| Formula | Space group | Case | Method | Remark | Result | measured |
|---|---|---|---|---|---|---|
| Cr3WMo2N6 | Cm | -1% uniaxial strain along [010] | DFT (PBEsol) | - | volume 8.9 Å³/atom | - |
| PbGa2O4 | Cc | - | DFT-LDA | - | calculated band gap 3.42 eV | - |
| Sn3SiSe8 | P-3m1 | (0001) in-plane biaxial strain of -0.75% | PBE+D3(BJ) | - | calculated smallest direct gap 0.674 eV | - |
| In6GeSSe4 | - | sheet | PBE+D3(BJ) | - | density of states within about 0.2 eV of the Fermi level 0.154 states/eV per atom | - |
| Fe2Ga2SiO8 | C2/m | - | PBE+U | - | volume 11.2 Å³/atom | - |
| rock salt HgS | Fm-3m | initial space group R3m | rev-vdW-DF2 | - | formation energy -0.09 eV/atom | HgS (α (cinnabar), P3121): formation enthalpy = -58.2 kJ/mol (298 K) |
| TaNb2C3 | Amm2 | using the TaNb2N3 cell parameters | DFT (PBEsol) | - | mean distance to the nearest neighbour 2.214 Å; mean distance from the C site to its 6 nearest neighbours 2.216 Å | - |
| K2CO3 | P63/mmc | -1.5% uniaxial strain along [0001] | HSE06@PBE | - | calculated band gap 5.14 eV | - |
| MnFeCo | I4mm | -2% uniaxial strain parallel to [100] | MEAM (force field) | - | energy relative to the unstrained cell 0.691 meV/atom; uniaxial stress, positive in tension -0.988 GPa | - |
| β-FeB | Pnma | (001) in-plane biaxial strain of +1% | DFT (PBE) | - | volume 8.1 Å³/atom | unstrained FeB (Pnma): volume = 8.23 Å³/atom (300 K, diffraction) |
| Al2NP | R3m | (0001) in-plane biaxial strain of +1.5% | MACE-MPA-0 (machine-learned potential) | - | lowest optical phonon at the zone centre (negative if imaginary) 158.1 cm⁻¹ | - |
| B6O | R-3m | +1.6% uniaxial strain parallel to [1-100] | PBEsol+D3(BJ) | - | energy relative to the unstrained cell 3.016 meV/atom; uniaxial stress, positive in tension 8.848 GPa | - |
| LaYCo6Sn4 | P6/mmm | - | PET-OMat-S (machine-learned potential) | - | lowest optical phonon at the zone centre (negative if imaginary) -57.83 cm⁻¹ | - |
| MnP-type PdSi | Pnma | - | r2SCAN meta-GGA | - | density of states within about 0.2 eV of the Fermi level 0.239 states/eV per atom | - |
| Sr2NbSnO6 | I4/m | - | DFT (PBE) | doubtful: it includes the strain energy of another functional's geometry | formation energy -2.47 eV/atom | - |
| LaLuAl2O6 | Imm2 | - | DFT (PBE) | - | electron effective mass 0.91 m_e | - |